First-principles data

Formula	Space group	System	Method	Remark	Calculated band gap [eV]	expt.
HgBe3STe3	Amm2	-	r2SCAN+rVV10	-	1.06	-
TiIrGeSi	Cmmm	-	DFT (LDA)	-	0.00	-
vacancy-ordered double perovskite cesium hexaiodohafnate	-	-	GLLB-SC	-	3.72	-
V2O5	P-1	at 12 GPa	GW (G₀W₀@HSE06)	-	3.07	V2O5 (Pmmn) at ambient pressure: band gap = 2.23 eV
LiZrSe2	P-3m1	-0.75% uniaxial strain parallel to [0001]	DFT-HSE06	-	0.00	-
MoCu5	Cmmm	-	DFT-r2SCAN	-	0.00	-
TaNb2	Fd-3m	-	DFT-HSE06	-	0.00	-
Ti2HfC	P63/mmc	lattice parameters set to Ti2AlC values	DFT-HSE06	-	0.00	-
Cu2InGaSe4	I-4	+1% uniaxial strain along [110]	DFT-HSE06	-	1.07	-
CaTi2O4-type magnesium aluminium oxide	-	+1% [001] uniaxial strain, lateral dimensions fixed	DFT-HSE06	-	6.98	-
Cu3Al	Imm2	-	DFT-PBEsol	-	0.00	-
Sr2CaPt3Si6	C2/m	-	DFT-HSE06	-	0.00	-
Mg3Sc4Hf	P4/mmm	-	HISS	-	0.00	-
LaZrTaO6	P-31c	on the lattice of LaTiTaO6	GW (G₀W₀@r2SCAN)	-	6.22	-
Hf3ZrS8	P-3m1	-	HSE06+D3(BJ)	-	1.50	-
YIn3GaN5	R3m	on the lattice of ScIn3GaN5	DFT-HSE06	-	1.41	-
Mg2Zn3S3Te2	R3m	on the lattice of Cd2Zn3S3Te2	revPBE0	-	1.94	-
MgTaCu2	Fm-3m	-	DFT-HSE06	-	0.00	-
Zr2RuGe	P21/m	-	AM05	-	0.00	-
Ti2TaC2	C2/c	-	DFT-HSE06	-	0.00	-
wurtzite-derived Zn2PN3	-	-	DFT-HSE06	-	4.17	band gap = 3.7 eV (powder, diffuse reflectance)
Hf2VCN2	Imm2	-	DFT-HSE06	not the ground state; doubtful	0.00	-
AuGa5Te8	P-42m	-	DFT (LDA)	doubtful: the gap is so narrow that the bands may be crossed or inverted	0.04	-
nickel monosilicide	P4/nmm	lattice parameters set to PdSi values	SCAN	-	0.00	unstrained NiSi (Pnma): band gap = 0 eV (a metal, no gap)
TiPtRhZn	I-4m2	-	DFT-HSE06	-	0.00	-
Co2Si	Fm-3m	-	HISS	-	0.00	Co2Si (Pnma): band gap = 0 eV (metallic, no gap)
V3Mn6Al2Ga	Immm	-	PBEsol+DMFT	-	0.00	-
Fe2SnPb	Imm2	-	BEEF-vdW	-	0.00	-
YNi2In4	I4/mmm	-	HISS	-	0.00	-
dizirconium carbide	P-3m1	-	DFT-r2SCAN	-	0.00	-
Ag2HgPbS2Te2	Fmm2	-	rVV10	-	0.00	-
CsRbCd2P2	P4mm	lattice parameters set to CsRbCd2As2 values	DFT-PBEsol	-	0.36	-